DFT results

Task: estimate the MACE-MPA-0 (machine-learned potential) result for trigonal K3ScNb2O8 (#164) (remark: without LO-TO splitting).
Answer: ω_max(Γ) 858 cm-1

Task: estimate the r²SCAN result for cubic TiS2 (Fd-3m) (-0.75% biaxial strain in the (110) plane) (remark: without LO-TO splitting).
Answer: ω_max(Γ) 386 cm-1

Q: What does optPBE-vdW give for CdHg3Te4 (I-42m) (+6.75% shear strain between [001] and [110]) (remark: without LO-TO splitting)?
A: The ω_max(Γ) is 138 cm-1.

Task: estimate the GGA-PBEsol result for trigonal Sn3Ge4C (#156) (+1% uniaxial strain along [0001]) (remark: without LO-TO splitting).
Answer: ω_max(Γ) 554 cm-1

Task: estimate the r²SCAN result for rhombohedral RuNiSn4 (#166) (remark: without LO-TO splitting).
Answer: ω_max(Γ) 181 cm-1

Task: estimate the r²SCAN result for hexagonal RbScO2 (#194) (+1% uniaxial strain along [1-100]) (remark: without LO-TO splitting).
Answer: ω_max(Γ) 597 cm-1

Q: What does EAM (force field) give for trigonal Ta2TiCo9 (#164) (+3% biaxial strain in the (0001) plane) (remark: without LO-TO splitting)?
A: The ω_max(Γ) is 324 cm-1.

Task: estimate the PET-OMAD-S (machine-learned potential) result for hexagonal SiSn (#186) (+2% biaxial strain in the (0001) plane, other dimensions held) (remark: without LO-TO splitting).
Answer: ω_max(Γ) 328 cm-1

Task: estimate the r²SCAN result for trigonal Ba3Hf2PbO9 (#164) (remark: without LO-TO splitting).
Answer: ω_max(Γ) 786 cm-1

Task: estimate the r²SCAN result for orthorhombic Sc2HfN (#71) (remark: without LO-TO splitting).
Answer: ω_max(Γ) 503 cm-1

Q: What does PET-OMAD-S (machine-learned potential) give for tetragonal MgP2 (#98) (remark: without LO-TO splitting)?
A: The ω_max(Γ) is 431 cm-1.

Q: What does HSE give for tetragonal ZrIn3 (#139) (-1.2% biaxial strain in the (001) plane) (remark: without LO-TO splitting)?
A: The ω_max(Γ) is 197 cm-1.

As measured, Sn3O4 (monoclinic, P21/c) has a highest zone-centre phonon of 700 cm⁻¹ (film, 295 K, Raman).
Task: estimate the GGA-PBEsol result for orthorhombic Sn3O4 (tritin tetraoxide) (#55) (remark: without LO-TO splitting).
Answer: ω_max(Γ) 590 cm-1

Task: estimate the GGA-PBEsol result for cubic ZrRu2Si (#225) (remark: without LO-TO splitting).
Answer: ω_max(Γ) 260 cm-1

Task: estimate the GGA-PBEsol result for trigonal Cd3Ga2 (#164) (remark: without LO-TO splitting).
Answer: ω_max(Γ) 143 cm-1

Q: What does PET-OMAD-S (machine-learned potential) give for Ta3GeC (Cmcm) (remark: without LO-TO splitting)?
A: The ω_max(Γ) is 742 cm-1.

Task: estimate the SevenNet-0 (machine-learned potential) result for tetragonal silver indium disulfide (+1% uniaxial strain along [100]) (remark: without LO-TO splitting).
Answer: ω_max(Γ) 291 cm-1

Q: What does r²SCAN give for monoclinic MgBe2SeS2 (#9) (remark: without LO-TO splitting)?
A: The ω_max(Γ) is 552 cm-1.

Q: What does GGA-PBEsol give for tetragonal HfRuNiSi2 (#119) (remark: without LO-TO splitting)?
A: The ω_max(Γ) is 542 cm-1.

Measurements on unstrained P (orthorhombic A17 black phosphorus, Cmce) find a highest zone-centre phonon of 467 cm⁻¹ (Raman).
Task: estimate the rVV10 result for orthorhombic black elemental phosphorus (-2.25% uniaxial strain along [100]) (remark: without LO-TO splitting).
Answer: ω_max(Γ) 465 cm-1

Task: estimate the r²SCAN result for tetragonal TaMoVCrC2 (#99) (-1% uniaxial strain along [110]) (remark: without LO-TO splitting).
Answer: ω_max(Γ) 698 cm-1

Task: estimate the r²SCAN result for rhombohedral Na2CaGeCl6 (#146) (at 0.5 GPa) (remark: without LO-TO splitting).
Answer: ω_max(Γ) 245 cm-1

Q: What does GGA-PBEsol give for GeHfO3 (P21/m) (remark: without LO-TO splitting)?
A: The ω_max(Γ) is 679 cm-1.

Q: What does r²SCAN give for Co4Ti3Fe (Im-3m) (remark: without LO-TO splitting)?
A: The ω_max(Γ) is 315 cm-1.

Q: What does r²SCAN give for rhombohedral Sn6Si3Ge (#160) (remark: without LO-TO splitting)?
A: The ω_max(Γ) is 362 cm-1.

Task: estimate the PET-OMat-S (machine-learned potential) result for WAu3 (P63/mmc) (remark: without LO-TO splitting).
Answer: ω_max(Γ) 157 cm-1

Task: estimate the HSE result for rhombohedral HgCd3S2Se2 (#160) (remark: without LO-TO splitting).
Answer: ω_max(Γ) 283 cm-1

Q: What does r2SCAN+rVV10 give for TiMoSe2Te2 (P-6m2) (remark: without LO-TO splitting)?
A: The ω_max(Γ) is 330 cm-1.

Q: What does GGA-PBEsol give for tetragonal Mn2P (dimanganese phosphide) (#129) (remark: not the ground state; without LO-TO splitting)?
A: The ω_max(Γ) is 462 cm-1.

Q: What does GGA-PBEsol give for ε-bismuth sesquioxide (#56) (+1.5% biaxial strain in the (100) plane) (remark: without LO-TO splitting)?
A: The ω_max(Γ) is 581 cm-1.

Task: estimate the MACE-MPA-0 (machine-learned potential) result for trigonal Ti2W7 (#164) (remark: without LO-TO splitting).
Answer: ω_max(Γ) 288 cm-1

Task: estimate the GGA-PBEsol result for rhombohedral MgHg5ZnTe7 (#160) (remark: without LO-TO splitting).
Answer: ω_max(Γ) 257 cm-1